First-principles data

Compound; Symmetry; Case; Functional; Mean atomic volume [Å³/atom]; measured
NiAu2; I4/mmm; -; TM; 15; -
Ca2Ni3CuSnSi; P3m1; -; SOGGA; 18; -
CaAg2; Imma; -2% biaxial strain in the (001) plane; PBEsol; 22; unstrained CaAg2 (Imma): volume 23.05 Å³/atom (diffraction)
K2ZrTaO6; Fm-3m; -; LDA; 13; -
Fe5In; P-3m1; -; MS-PBEl; 13; -
LiAg2VS3Se; Cm; -; PBEsol; 26; -
B2Al5As4Bi3; R3m; at 1 GPa; PBEsol; 23; -
CdAc2O4; I4/mmm; -; N12; 17; -
MgCo2; Fd-3m; -; EAM (force field); 15; -
W2S2SeTe; P3m1; -; rev-vdW-DF2; 20; -
CaAl2P2; P63/mmc; -; PBEsol; 21; -
Sn3Ge3C2; R3m; -; r2SCAN; 19; -
YCdAl4; F-43m; -; mBEEF; 20; -
Sn2Ta2SSe7; P3m1; +1.6% biaxial strain in the (0001) plane; rev-vdW-DF2; 24; -
MgSc2O4; Cmce; -; HSE06; 12; -
BaRuN3; Pmc2_1; -; r2SCAN; 18; -
ZrNbPd12Sb2; I4/mmm; -; r2SCAN; 16; -
Ge2H4O2SSe; Pc; -; r2SCAN+D3(BJ)-ATM; 15; -
In3Sb2As; I4/mmm; -0.8% uniaxial strain along [110]; PET-OMat-S (machine-learned potential); 27; -
MgGeZn2O4; I-42m; -; r2SCAN; 13; -
HfFeRhIn; F-43m; -; r2SCAN-L; 16; -
MgHg2Cd2Te5; R3m; -; PET-OMAD-S (machine-learned potential); 34; -
Ir2HgGa; Fm-3m; -; r2SCAN; 16; -
C2H2N2S2; Pbca; at 3 GPa; LDA; 11; C2H2N2S2 (Pbca) at ambient pressure: volume 14.53 Å³/atom (296 K, diffraction)